| compound | symmetry | system | functional | remark | result | experiment |
|---|---|---|---|---|---|---|
| fcc Ni | - | - | MACE-MPA-0 (machine-learned potential) | - | mean atomic volume 10.9 A^3/atom | volume 10.94 Å³/atom (diffraction) |
| Pb3ZrTi2O9 | Pmm2 | - | hybrid DFT (HSE06) | - | theoretical Eg 3.38 eV | - |
| Cd2CrO4 | I4/mmm | - | PET-OMat-S (machine-learned potential) | without LO-TO splitting | highest Γ-point phonon frequency 649 1/cm | - |
| HfTaN2 | Amm2 | +2% uniaxial strain along [001] | DFT (r2SCAN) | - | mean atomic volume 11.2 A^3/atom | - |
| RuCu | C2/m | - | MACE-MPA-0 (machine-learned potential) | - | G_VRH 72.94 GPa; polycrystalline Young's modulus (Hill) 194.5 GPa; Poisson's ratio (Voigt–Reuss–Hill average) 0.333; speed of sound (longitudinal, polycrystalline) 5.268 km/s; isotropic aggregate VS 2.634 km/s; Debye temperature from elastic wave velocities 374.1 K | - |
| ZrGeO4 | I-4m2 | under 8 GPa | DFT-PBEsol | doubtful | directionally averaged hole effective mass (harmonic mean) 4.445 m0 | - |
| Sb2S3 | - | nanosheet, in-plane strain: +2.4%, biaxial | revPBE+D3(BJ) | - | E_strain 7.143 meV/atom; average in-plane stress σ2D (+ tensile, − compressive) 1.304 N/m | - |
| Ta5N6 | P63/mcm | ε_biax = +2% in the (0001) plane | DFT-PBEsol | - | cell parameter a 5.275 Å; unit-cell parameter c 10.22 Å; volumetric mass density 13.34 g/cm^3; mean NN distance 2.151 Å; minimum first-shell distance around N 2.138 Å; maximum first-shell bond length around nitrogen 2.204 Å | unstrained Ta5N6 (P63/mcm): a = 5.176, c = 10.353 Å (diffraction) |
| In3GaSe2S2 | P3m1 | +4.5% (0001) biaxial strain, out-of-plane dimension fixed | PBE+D3(BJ) | - | mean NN distance 2.604 Å; minimum first-shell distance around S 2.499 Å; maximum first-shell bond length around sulfur 2.580 Å | - |
| rock-salt ScN | Fm-3m | on the lattice of HfN | DFT (LDA) | - | N(E) within ~0.2 eV of EF 0.029 states/eV per atom | - |
| marcasite FeTe2 | - | - | PET-MAD-S 1.6 (machine-learned potential) | - | G_VRH 75.30 GPa; polycrystalline Young's modulus (Hill) 177.9 GPa; Poisson's ratio (Voigt–Reuss–Hill average) 0.181; speed of sound (longitudinal, polycrystalline) 4.880 km/s; isotropic aggregate VS 3.044 km/s; Debye temperature from elastic wave velocities 360.9 K | - |
| GaAl2 | P-3m1 | +2.4% (0001) biaxial strain, out-of-plane dimension fixed | PET-OMat-S (machine-learned potential) | - | E_strain 7.248 meV/atom; average in-plane stress (tensile positive) 2.811 GPa | - |